First-principles data

crystal & space group & system & functional & remark & longitudinal speed of sound in a polycrystal [km/s] & transverse speed of sound in a polycrystal [km/s] & elastic Debye temperature [K] & experiment \\
\hline
Al$_3$PAs$_2$ & Imm2 & - & r2SCAN meta-GGA & - & 6.612 & 3.790 & 446.9 & - \\
rock-salt ScN & - & - & SevenNet-0 (machine-learned potential) & - & 8.442 & 4.778 & 701.1 & Debye temperature 721 K \\
In$_3$PAsSb & P3m1 & - & DFT (PBE) & doubtful: the k-mesh, or the interpolation on it, may be too coarse & 3.712 & 1.913 & 203.5 & - \\
Hf$_3$MoC$_4$ & Pm$\bar{3}$m & - & MACE-MPA-0 (machine-learned potential) & - & 7.072 & 4.202 & 605.8 & - \\
face-centered cubic Ti & - & - & DFT (PBEsol) & - & 5.854 & 2.789 & 366.2 & Ti (P63/mmc): longitudinal speed of sound 6.07 km/s (polycrystal, 295 K), transverse speed of sound 3.125 km/s (polycrystal, 295 K), Debye temperature 420 K (compiled low-temperature limit) \\
Ge$_3$As$_4$ & P$\bar{4}$3m & - & revTPSS & - & 4.189 & 2.383 & 276.6 & - \\
rock-salt YBi & Fm-3m & - & MACE-MPA-0 (machine-learned potential) & - & 3.455 & 1.985 & 206.8 & - \\
Li$_3$PS$_2$Se$_2$ & P2$_1$ & - & DFT (PBE) & - & 3.754 & 1.920 & 229.0 & - \\
Cu & Fm$\bar{3}$m & - & DFT-LDA & doubtful & 5.419 & 2.590 & 391.3 & longitudinal speed of sound 4.7 km/s (polycrystal, 293 K), transverse speed of sound 2300 m/s (298 K), Debye temperature 315 K (3-layer polytype, calorimetric, Debye curve fitted where Cm = half of 3R) \\
α-Fe & - & - & CHGNet 0.3.0 (machine-learned potential) & - & 4.226 & 1.786 & 266.0 & longitudinal speed of sound 5950 m/s (293 K), transverse speed of sound 3.2 km/s (isotropic average), Debye temperature 464 K (300 K, from elastic constants) \\
Al2NP & Ima2 & - & PET-OMat-S (machine-learned potential) & - & 8.447 & 4.764 & 636.5 & - \\
CuPt-ordered Ga$_{0.5}$Al$_{0.5}$As & R3m & - & DFT (PBEsol) & - & 5.295 & 3.028 & 353.2 & - \\
rock-salt LaP & Fm$\bar{3}$m & - & PET-OMAD-S (machine-learned potential) & - & 4.247 & 1.961 & 219.4 & - \\
galena (PbS) & Fm-3m & started as rocksalt & DFT (PBEsol) & - & 3.678 & 2.072 & 232.5 & longitudinal speed of sound 3.45 km/s (300 K, ultrasonic pulse-echo), transverse speed of sound 1910 m/s (NaCl type), Debye temperature 227 K (200 K, calorimetric) \\
4H hexagonal Ag & - & initial symmetry P63/mmc & SCC-DFTB (tight binding) & - & 3.644 & 1.183 & 149.6 & Ag (Fm-3m): longitudinal speed of sound 3.7 km/s (isotropic material), transverse speed of sound 1.61 km/s (isotropic); Ag (phase not stated): Debye temperature 215 K (35 to 873 K, calorimetric, mean value fitted over temperature range) \\
body-centered cubic Nb & - & - & GFN1-xTB (tight binding) & - & 4.249 & 2.039 & 255.6 & longitudinal speed of sound 5068 m/s (293 K), transverse speed of sound 2100 m/s (bcc), Debye temperature 276 K (calorimetric, limit T to 0 K) \\
2H-GaAs & - & - & DFT-LDA & - & 4.965 & 2.879 & 339.6 & GaAs (F-43m): longitudinal speed of sound 5.24 km/s, transverse speed of sound 3.35 km/s (single crystal, 300 K, piezoelectrically active shear mode), Debye temperature 360 K (300 K) \\
B2 RuZr & Pm$\bar{3}$m & using the CuZr cell parameters & PET-OMat-S (machine-learned potential) & - & 5.656 & 2.992 & 384.2 & - \\
zinc-blende GaN & F$\bar{4}$3m & - & DFT-LDA & - & 7.418 & 4.196 & 621.7 & GaN (P63mc): longitudinal speed of sound 7.8 km/s (from the single-crystal elastic constants), transverse speed of sound 4.444 km/s (single crystal, average of measured single-crystal elastic constants); GaN (wurtzite, P63mc): Debye temperature 600 K \\
B2 HfRu & - & - & CHGNet 0.3.0 (machine-learned potential) & - & 4.149 & 1.222 & 161.0 & - \\
Pd3Sn & Pm-3m & on the lattice of Ti3Sn & DFT (PBEsol) & - & 3.838 & 1.973 & 254.1 & - \\
Ga3Al2P2Sb3 & Imm2 & - & PBE+D3 & - & 4.911 & 2.864 & 320.2 & - \\
rock-salt InN & Fm-3m & - & DFT-LDA & - & 6.244 & 3.570 & 510.3 & InN (wurtzite, P63mc): Debye temperature 660 K (calorimetric, calorimetry) \\
Lu$_4$Bi$_3$P & Pm$\bar{3}$m & using the Lu$_4$Sb$_3$P cell parameters & DFT (PBEsol) & doubtful & 3.680 & 2.101 & 236.7 & - \\